6H hexagonal perovskite Ba3SrTa2O9: calculated and measured properties

Lattice constant c: calculated: r2SCAN 15.46 Å; HSE06 15.52 Å | expt.: 15.336 Å (diffraction)
Lattice constant a: calculated: r2SCAN 6.084 Å; HSE06 6.075 Å | expt.: 6.078 Å (diffraction)
Volume: calculated: MACE-MPA-0 (machine-learned potential) 17.04 Å³/atom; r2SCAN+rVV10 16.29 Å³/atom; SevenNet-l3i5 (machine-learned potential) 17.09 Å³/atom; r2SCAN+D3(BJ) 16.33 Å³/atom; SevenNet-0 (machine-learned potential) 17.03 Å³/atom; optPBE-vdW 16.91 Å³/atom; PBE0 16.53 Å³/atom; HSE06 16.54 Å³/atom; PBEsol 16.25 Å³/atom; r2SCAN 16.52 Å³/atom | expt.: 16.35 Å³/atom (diffraction)